compound & space group & system & theory & remark & result & measured \\
\hline
beta-silicon nitride & - & - & GGA-PBE & - & directional harmonic mean hole mass ⟨1/m$_{h}$*⟩⁻¹ 1.037 m₀ & - \\
B$_{3}$P$_{2}$Sb & No. 156 & - & AM05 & - & computed band gap 0.24 eV & - \\
titanium dioxide (TiO$_{2}$) & No. 227 & at 3 GPa & GGA-PBE & - & lowest Γ-point phonon frequency excluding acoustic modes (imaginary reported as negative) -98.49 cm⁻¹; average high-frequency dielectric constant 3.196; zero-frequency electronic refractive index (directional average) 1.788; signed birefringence (n$_{ε}$ − n$_{ω}$) 0.000 & TiO2 (anatase, I41/amd) at ambient pressure: refractive index = 2.554 (at 589 nm); TiO2 (rutile, P42/mnm) at ambient pressure: electronic permittivity = 7.3 (square of refractive index), size of the birefringence = 0.28 (at 589 nm) \\
InB2N3 & C2/m & - & rVV10 & doubtful: the gap is so narrow that the bands may be crossed or inverted & computed band gap 0.02 eV & - \\
Ni2MnGa & Fm-3m & +0.75% uniaxial strain along [111] & GGA-PBE & - & net spin moment 1.02 μ_B/atom & unstrained Ni2MnGa (L21, Fm-3m): saturation moment per atom = 1.04 μB (spontaneous magnetisation at 4.2 or 5 K) \\
ordered Mg$_{0.5}$Zn$_{0.5}$O & No. 115 & - & GGA-PBE & - & CBM effective mass 0.26 m₀ & - \\
NbWMo$_{5}$ & No. 42 & - & GGA-PBEsol & - & cell length a 3.146 Å; cell parameter along the b axis 4.455 Å; c-axis length 31.22 Å; mass per unit volume 11.49 g cm⁻³; average nearest-neighbor distance 2.706 Å; shortest bond length from W to its first coordination sphere 2.708 Å & - \\
BiFeO3 & R3c & - & GGA-PBEsol & not the ground state & mean density of states in a window of roughly ±0.2 eV centred on E$_{F}$ 0.604 states/eV per atom; highest spin magnetic moment among all atomic sites 2.795 Bohr magnetons & ordered moment = 4.11 μB (rhombohedrally distorted perovskite, single crystal, for Fe) \\
Ti$_{4}$CN$_{3}$ & No. 12 & -2% biaxial strain in the (010) plane & GGA-PBE & - & mean density of states in a window of roughly ±0.2 eV centred on E$_{F}$ 0.367 states/eV per atom; strain-induced change in total energy 15.00 meV per atom; average in-plane normal stress (+ tensile, − compressive) -12.66 GPa & - \\
β-yttrium pyrosilicate & - & +3.38% shear strain between [010] and [100] & r2SCAN meta-GGA & - & computed min. direct gap 5.385 eV & - \\
Li$_{4}$OI$_{2}$ & - & sheet, +2.25% biaxial strain in its plane & GGA-PBEsol & - & IP 5.94 eV & - \\
CaPbHfTiO$_{6}$ & No. 6 & at 12 GPa & LAK & doubtful: the cells may differ in a second way, such as a distortion that only some of them made, so their differences needn't come from the stated change & directional harmonic mean hole mass ⟨1/m$_{h}$*⟩⁻¹ 1.591 m₀ & - \\
InWO$_{3}$ & No. 221 & -1.5% uniaxial strain along [001] & PET-OMat-S (machine-learned potential) & without LO-TO splitting & highest-frequency Γ mode without LO–TO splitting 549 cm⁻¹ & - \\
ordered Ga$_{0.6}$Al$_{0.4}$Sb & No. 160 & +3% uniaxial strain along [11-20], other dimensions held & GGA-PBE & - & strain-induced change in total energy 6.897 meV per atom; longitudinal stress in uniaxial tension (+) or compression (−) 2.451 GPa & - \\
ScNi6AsP3 & P-6m2 & +2.4% uniaxial strain along [0001], other dimensions held & WC & - & mean density of states in a window of roughly ±0.4 eV centred on E$_{F}$ 0.556 states/eV per atom; strain-induced change in total energy 6.047 meV per atom; longitudinal stress in uniaxial tension (+) or compression (−) 6.396 GPa & - \\
Mg$_{7}$V & No. 139 & +1.2% biaxial strain in the (110) plane & GGA-PBE & - & perpendicular strain ε$_{⊥}$ along the (110) normal -1.526 % & - \\
zircon-type scandium phosphate & - & - & GGA-PBEsol & - & mass per unit volume 3.703 g cm⁻³; average nearest-neighbor distance 1.646 Å; cell length a 6.585 Å; c-axis length 5.787 Å; mean bond length between the Sc site and its 8 nearest neighbours 2.201 Å & density = 3.7 g/cm³ (tetragonal), a = 6.574, c = 5.791 Å (diffraction) \\
TiWAl2Co2 & P-4m2 & - & GGA-PBE & - & volume 13.4 Å³ per atom & - \\
Hg2CuTi-type Ti$_{2}$CoSi & - & - & GGA-PBE & - & net spin moment 0.75 μ_B/atom & - \\
GePb$_{3}$ & No. 115 & - & GGA-PBE & - & elastic stiffness constant C$_{13}$ 26.21 GPa; elastic stiffness constant C$_{33}$ 38.91 GPa; elastic stiffness constant C$_{44}$ 12.74 GPa & - \\
γ-TiCu & - & - & GGA-PBE & - & lowest Γ-point phonon frequency excluding acoustic modes (imaginary reported as negative) 172.0 cm⁻¹ & - \\
ordered Hf$_{0.25}$Zr$_{0.75}$O$_{2}$ & No. 121 & - & rVV10 & doubtful & directional harmonic mean hole mass ⟨1/m$_{h}$*⟩⁻¹ 1.626 m₀ & - \\
Ta$_{3}$CrSe$_{8}$ & - & sheet & HSE06 hybrid DFT & doubtful & net spin moment 0.16 μ_B/atom & - \\
Al$_{6}$PAs$_{5}$ & No. 6 & -3% biaxial strain in the (001) plane & PET-OMat-S (machine-learned potential) & - & volume 22.1 Å³ per atom & - \\
Hf$_{6}$AlC$_{7}$ & No. 166 & - & GGA-PBEsol & - & formation energy from the elements -0.80 eV per atom & - \\
Ti$_{4}$VCN$_{4}$ & No. 71 & -0.5% biaxial strain in the (001) plane & LAK & - & mean density of states in a window of roughly ±0.2 eV centred on E$_{F}$ 0.446 states/eV per atom & - \\
orthorhombic silicon diselenide & No. 72 & +0.75% biaxial strain in the (001) plane & PBEsol+D3 & doubtful: it relaxed to a cell whose proportions differ from the given one's by over 8%; without LO-TO splitting & highest-frequency Γ mode without LO–TO splitting 508 cm⁻¹ & unstrained SiSe2 (bulk chain structure of edge-sharing tetrahedra, Ibam): highest zone-centre phonon = 515 cm⁻¹ (Raman) \\
CuMnSb & No. 119 & - & GGA-PBE & - & volume 18.8 Å³ per atom & - \\
Heusler Ru$_{2}$HfSn & No. 225 & - & GGA-PBEsol & - & bulk modulus B 222 GPa & - \\
ordered Cd$_{0.5}$Mg$_{0.5}$Cl$_{2}$ & - & sheet, +3.2% biaxial strain in its plane & GGA-PBE & - & electron affinity 3.99 eV & - \\
mercuric hexafluorosilicate (HgSiF$_{6}$) & No. 123 & - & DFT-LDA & - & mean density of states in a window of roughly ±0.2 eV centred on E$_{F}$ 0.084 states/eV per atom & - \\
Sr3ZrHf2O9 & P4/mmm & - & GGA-PBEsol & - & volume 13.9 Å³ per atom & - \\